Computed values

| Compound | Symmetry | Theory | Remark | Result | measured |
|---|---|---|---|---|---|
| θ-CuAl2 | I4/mcm | r²SCAN+rVV10 | - | lattice constant a 5.986 Å; lattice constant c 4.793 Å | a = 6.063, c = 4.872 Å (CuAl2 type (tI12)) |
| zinc-blende CdTe | F-43m | rev-vdW-DF2 | - | TO phonon at Γ 136 cm⁻¹ | zone-centre TO phonon = 147 cm⁻¹ (zinc-blende, 80 K, Raman scattering) |
| Sr2Si5N8 | Pmn21 | AM05 | - | volume 12.2 Å³ per atom | - |
| platinum telluride PtTe | R-3m, No. 166 | BLYP | - | energy of formation -0.34 eV per atom | - |
| LiCaAlF6 (lithium calcium aluminium fluoride) | P-31c, No. 163 | r²SCAN+D4 | - | bulk modulus 76 GPa | - |
| SiP2O7 (silicon diphosphate) | Pa-3, No. 205 | DFT-PBE | without LO-TO splitting | top optical phonon 1305 cm⁻¹ | highest zone-centre phonon = 1234 cm⁻¹ (cubic, polycrystal, Ag mode, Raman spectroscopy) |
| K2CrO4 | Pnma | AM05 | without LO-TO splitting | top optical phonon 953 cm⁻¹ | - |
| delafossite copper(I) ferrite | - | DFT-r2SCAN | - | spin moment of Fe 3.86 μB | ordered moment = 4.4 μB (for Fe, by neutron diffraction) |